DFT results

Formula; Space group; Case; experiment; Functional; Remark; Calculated smallest direct gap [eV]
Sn2GeSe6; C2/m, #12; 2D sheet, 2 layers; -; rev-vdW-DF2; -; 0.194
2H-SnS2; P-3m1; sheet, 4 layers; bulk SnS2 (P-3m1): smallest direct gap 2.88 eV (optical measurement); rVV10; -; 1.499
BeCd4Se2Te3; Cm, #8; (010) surface, 6.5 Å film; -; HSE06@PBE; -; 2.339
Al2B3P5; Cm, #8; (010) surface, 3.4 Å film; -; HSE06@PBE; -; 2.444
YSc4N5; C2/m, #12; (100) surface, 9.3 Å film; -; PBE; -; 0.676
NaYO2; R-3m; (11-20) surface, 6.8 Å film; -; PBE; -; 2.590
aluminum arsenide (AlAs); -; (110) surface, 14.2 Å film; bulk AlAs (F-43m): smallest direct gap 3.0 eV (298 K); HSE06@PBE; -; 2.116
Al2NP; P3m1, #156; (11-20) surface, 6.9 Å film; -; HSE06; -; 2.420
In5GaSe6; Cm, #8; 2D sheet, 1 layer; -; HSE06@PBE; -; 2.356
LiLaTiO4; P4/nmm, #129; (100) surface, 7.5 Å film; -; PBEsol+U; -; 3.363
In2AlSb3; I-4m2, #119; -; -; HSE06@PBE; -; 0.771
B3 zinc oxide; -; (110) surface, 6.4 Å film; bulk ZnO (zinc blende, F-43m): band gap 3.27 eV; HSE06@PBE; -; 3.001
3R-tungsten disulfide; R3m, #160; 2D sheet, 1 layer; bulk WS2 (3R, R3m): smallest direct gap 2.06 eV (77 K, A exciton transition energy, exciton binding not added); HSE03; -; 2.276
1T-HfS2; P-3m1; -; -; HSE06@PBE; -; 2.931
Sc2GaN3; Immm; (010) surface, 6.8 Å film; -; PBE; -; 1.112
In2Ga2P3As; R3m, #160; (11-20) surface, 10.2 Å film; -; HSE06; -; 1.808
Pb2SnSeTe2; P-3m1, #164; -; -; HSE06; -; 0.778
ReSTe; F-43m, #216; -; -; LDA; doubtful: the gap is so narrow that the bands may be crossed or inverted; 0.674
ε-indium(III) sulfide; -; (10-11) surface, 11.0 Å film; bulk In2S3 (β, tetragonal, spinel type, I41/amd): smallest direct gap 2.03 eV; PW91; -; 0.892
CdI2-type MgI2; P-3m1; -; -; LDA+SOC; -; 3.051
ordered Hf0.5Zr0.5Se2; C2/m, #12; 2D sheet, 1 layer; -; HSE06; -; 1.101
stishovite (silica); P42/mnm, #136; (110) surface, 5.9 Å film; bulk SiO2 (P42/mnm): optical gap 8.75 eV (single crystal, 290 K, optical absorption threshold); LDA; -; 4.131
Bi2Sb4Se6Te3; C2/m, #12; -; -; PBE+D3; -; 0.217
GeSc2SeTe3; Imm2, #44; -; -; HSE06; -; 1.050
orthorhombic lead(II) fluoride; -; (010) surface, 5.8 Å film; bulk PbF2 (CaF2 type, Fm-3m): band gap 5.0 eV (approximate); PBEsol; -; 4.359
CuPt-ordered InGaP2; R3m; (11-20) surface, 4.1 Å film; bulk InGaP2 (CuPt-ordered, R3m): band gap 1.8 eV (298 K, approximate, spontaneously ordered sample); HSE06@PBE; -; 2.748
InSbSe3; R3m, #160; 2D sheet, 1 layer; bulk InSbSe3 (Pnma): band gap 0.92 eV (optical measurement); LDA (VWN); -; 1.195
bismuth bromide (BiBr3); C2/m, #12; -; -; HSE06@PBE; -; 3.452
HgTiN2; P3m1, #156; (11-20) surface, 3.4 Å film; -; HSE06; -; 2.807
rutile hafnia; P42/mnm, #136; (110) surface, 10.1 Å film; bulk HfO2 (phase not stated): smallest direct gap 5.9 eV; r2SCAN; -; 3.534
ZrSnS4; P2/m, #10; 2D sheet, 2 layers; -; r2SCANh; -; 1.820
aluminum nitride (AlN); -; (11-20) surface, 7.8 Å film; bulk AlN (wurtzite, P63mc): band gap 6.2 eV (300 K, direct); HSE06@PBE; -; 3.951